Calculated properties

crystal  space group  system  method  remark  result  measured
CoPd$_3$  P4/mmm  at p = 4 GPa  DFT (PBEsol)  -  a-axis lattice constant 3.102 Å; unit-cell parameter c 5.641 Å; ρ 11.57 g/cm3; average distance from each atom to its closest neighbor 2.584 Å; shortest Pd–neighbor distance in the first coordination shell 2.558 Å; longest Pd–X distance (X = first-shell neighbor) 3.102 Å  -
Fe2Pt  I4/mmm  -  DFT (PBEsol)  -  calculated bandgap energy 0.0 eV  -
1T-HfS2  P-3m1  -1% biaxial strain in the (0001) plane  GW (G0W0@PBE)  -  calculated bandgap energy 1.7 eV  unstrained HfS2 (CdI2-type layered hexagonal, P-3m1): band gap = 2.01 eV (single crystal, 300 K, optical absorption)
La$_2$PtSiO$_6$  P4/mmm  -  LAK  doubtful  density of states within about 0.2 eV of the Fermi energy 0.039 states/eV per atom  -
Hf$_3$S$_4$Se$_2$  -  sheet  DFT (PBEsol)  -  orientationally averaged effective hole mass (harmonic average) 0.210 mₑ  -
TiNi$_5$  F-43m  -  r²SCAN+rVV10  -  density of states within about 0.2 eV of the Fermi energy 0.969 states/eV per atom  -
PbSrSn$_2$O$_6$  P4/mmm  -  MACE-MPA-0 (machine-learned potential)  -  compression modulus 141 GPa  -
ordered In$_{0.5}$Ga$_{0.5}$Te  R3m  -  MACE-MPA-0+D3(BJ) (machine-learned potential)  -  mean atomic volume 31 A^3/atom  -
theta-TaN  P-6m2  -  DFT (PBE)  without LO-TO splitting  highest-frequency Γ mode without LO–TO splitting 528 1/cm  -
ordered HgS$_{0.5}$Se$_{0.5}$  P3m1  +2% uniaxial deformation along [0001], cell otherwise fixed  DFT (PBEsol)  -  E$_{strained}$ − E$_{unstrained}$ 2.855 meV atom⁻¹; axial stress under uniaxial loading (tensile positive) 1.727 GPa  -
AuCu$_5$Sn$_6$  P-3m1  +3% (10-10) biaxial strain  DFT (PBEsol)  -  density of states within about 0.4 eV of the Fermi energy 0.345 states/eV per atom; E$_{strained}$ − E$_{unstrained}$ 12.69 meV atom⁻¹; avg. in-plane stress (+ = tension) 3.725 GPa  -
omeiite (OsAs2)  Pnnm  -  PBEsol0  -  calculated bandgap energy 2.0 eV  optical gap = 0.9 eV (at 300 K, by optical reflection, on a polycrystal)
CrB  Cmcm  +1% uniaxial strain along [010]  r²SCAN+rVV10  -  mean atomic volume 8 A^3/atom  unstrained CrB (Cmcm): volume = 8.55 Å³/atom (diffraction)
GeSi$_2$N$_4$  P2$_1$/m  +0.5% (010) biaxial strain  HSE06@PBE  -  calculated bandgap energy 5.1 eV  -
AuPdZn2  Fm-3m  -  r2SCAN meta-GGA  doubtful: it includes the strain energy of another functional's geometry  E$_{form}$ -0.4 eV/atom  -
InGa$_2$P$_3$  R3  at p = 4.5 GPa  HSE06@PBE  -  calculated bandgap energy 1.8 eV  -
CdBe$_5$Se$_6$  P3m1  -  PET-OMAD-S (machine-learned potential)  -  elastic constant C$_{44}$ 32.27 GPa; VRH Poisson's ratio 0.263; longitudinal sound velocity v$_l$ (polycrystalline) 5.055 km/s; transverse acoustic velocity v$_T$ in polycrystalline form 2.866 km/s; θ$_D$ from the mean sound velocity 358.5 K  -
GaAlBP$_3$  P3m1  -  PET-MAD-S 1.6 (machine-learned potential)  -  compression modulus 98 GPa  -
SrPbGeO$_4$  P2$_1$2$_1$2$_1$  +2.25% biaxial strain in (010), no Poisson relaxation  DFT (PBE)  -  orientationally averaged effective hole mass (harmonic average) 2.277 mₑ; E$_{strained}$ − E$_{unstrained}$ 6.190 meV atom⁻¹; avg. in-plane stress (+ = tension) 2.833 GPa  -
BaSrF$_2$Cl$_2$  Imma  -  PET-MAD-S 1.6 (machine-learned potential)  -  mean atomic volume 22 A^3/atom  -
PdTaNbS$_6$  -  sheet  AM05  -  density of states within about 0.2 eV of the Fermi energy 0.158 states/eV per atom  -
MnRu$_3$  P4/mmm  -  DFT (PBEsol)  doubtful  E$_{form}$ 0.1 eV/atom  -
SnCO$_4$  Cc  -  SevenNet-l3i5 (machine-learned potential)  -  mean atomic volume 13 A^3/atom  -
PdNiGeSi  Pm  +1.5% (001) biaxial strain  DFT (PBE)  -  a-axis lattice constant 5.746 Å; lattice parameter b 3.401 Å; unit-cell parameter c 5.971 Å; ρ 7.565 g/cm3; average distance from each atom to its closest neighbor 2.394 Å; shortest Ge–neighbor distance in the first coordination shell 2.444 Å  -